First-principles data

According to revTPSS, face-centered cubic gold has a volume of 17.0 Å³ per atom. When Au (Fm-3m) is measured, the volume is 16.96 Å³/atom (diffraction).
At the GGA-PBEsol level, Ni3La (R-3m) (+0.5% biaxial strain parallel to (0001)) shows a volume of 14.7 Å³ per atom. Experimentally, unstrained Ni3La (R-3m) has a volume of 15.56 Å³/atom (diffraction).
At the GGA-PBE level, Sc2GeSnO6 (R3) shows a volume of 12.8 Å³ per atom.
At the GFN1-xTB (tight binding) level, VTi3C2N2 (R-3m) (uniaxial strain ε = -0.8% along [0001]) shows a volume of 8.9 Å³ per atom.
At the DFT-LDA level, ordered GeS0.8Se0.2 (I4/mmm) shows a volume of 19.1 Å³ per atom.
According to revPBE, AlBAs2 (P-4m2) has a volume of 18.8 Å³ per atom.
According to DFT-LDA, BiSb3Te6 (R3m) (-4.5% biaxial strain parallel to (0001)) has a volume of 30.5 Å³ per atom.
According to PET-OMat-S (machine-learned potential), ordered GaP0.4As0.6 (R3m) has a volume of 22.6 Å³ per atom.
According to PET-OMAD-S (machine-learned potential), zinc sulfide (ZnS) (P63mc) (+0.8% biaxial strain parallel to (11-20)) has a volume of 19.4 Å³ per atom. As measured, unstrained ZnS (16-layer polytype, P63mc) has a volume of 19.78 Å³/atom (diffraction).
At the PBE+U level, Co3Gd2Si5 (Ibam) shows a volume of 15.1 Å³ per atom.
At the PBE+U level, AlCdGd3S7 (P63) shows a volume of 22.0 Å³ per atom.
According to SevenNet-0 (machine-learned potential), ordered ZnS0.5Se0.5 (P3m1) (+2% biaxial strain parallel to (0001)) has a volume of 22.5 Å³ per atom.
According to r²SCAN, Zn3Ag (P-6m2) (+3.6% biaxial strain parallel to (0001)) has a volume of 15.7 Å³ per atom.
According to PET-OMAD-S (machine-learned potential), SnCdPSb (R3m) has a volume of 29.7 Å³ per atom.
According to DFT-LDA, sphalerite zinc selenide has a volume of 21.5 Å³ per atom. As measured, it has a volume of 22.55 Å³/atom (diffraction).
According to SevenNet-l3i5 (machine-learned potential), LuGa3O6 (R3) has a volume of 10.9 Å³ per atom.